Q: What does WC give for cubic PtTe2 (space group Pa-3)?
A: The V/N is 24.5 Å³ per atom.
In the lab, PtTe2 (P-3m1) shows a volume of 24.43 Å³/atom (diffraction).

Task: estimate the HSE06 result for AgCuAl2S2Te2 (space group C2).
Answer: V/N 24.4 Å³ per atom